First-principles data

SCC-DFTB (tight binding) gives Si-XII (-1% axial strain in the [0001] direction) (remark: without LO-TO splitting) a highest zone-center phonon of 485 cm⁻¹. As measured, unstrained Si (Fd-3m) has a highest zone-centre phonon of 520.9 cm⁻¹ (Raman). revPBE predicts that TaPbGe2 in P-4m2 has a density of states within about 0.2 eV of the Fermi level of 0.612 states/eV per atom and a mean Fermi velocity of 4.756 10⁵ m/s.